Computed values

compound, space group, case, functional, remark, atomic volume [Å^3/atom], measured
WNbSeTe3, P3m1, -, r²SCAN+rVV10, -, 25.2, -
Zn4NiCuGa2, P4/mmm, -, SevenNet-l3i5 (machine-learned potential), -, 14.3, -
BaSrTl2I6, R3, -, PET-MAD-S 1.6+D3(BJ) (machine-learned potential), -, 48.8, -
C8H12P4, P-1, at 1.5 GPa, rVV10, -, 10.9, -
Mn3Co4Sn, P4/mmm, -, r2SCAN, -, 12.4, -
Sc4Sb3Se, Cmmm, -0.5% biaxial strain parallel to (001), PET-OMAD-S (machine-learned potential), -, 23.1, -
Pb3SnCd2Te6, P-3m1, "P-3m1 ordering, 17% unlike pairs", HSE06, -, 31.8, -
NbCrN, P4/nmm, -, PBEsol, -, 10.9, volume 11.36 Å³/atom (diffraction)
MgAg2HfSe4, I-4, -, BEEF-vdW, -, 28.6, -
C13H16Ru, P-1, -, rev-vdW-DF2, doubtful: the cell isn't fully relaxed, 8.4, "volume 8.54 Å³/atom (100 K, diffraction)"
NaLi2IrH6, P-3m1, -, PBEsol, -, 11.4, -
Rb4HfS4, I-42m, -, SevenNet-0+D3(BJ) (machine-learned potential), -, 42.9, -
MnNi5, P-62m, -1.5% biaxial strain in the (0001) plane, HSE06, doubtful, 11.4, -
K2MgCoH6, P-3m1, P = 5 GPa, GAM, -, 12.2, -
Na2Zn2GeSn, P-6m2, -, r2SCAN, -, 20.9, -
NbP2, P6/mmm, -, PBEsol, -, 14.4, -